## IrCu [P-6m2, #187]
PET-MAD-S 1.6 (machine-learned potential) results
atomic volume: 13.2 Å³/atom

## 2H-ZnS
PET-MAD-S 1.6+D3(BJ) (machine-learned potential) results
atomic volume: 19.3 Å³/atom
experiment: volume 19.81 Å³/atom (diffraction)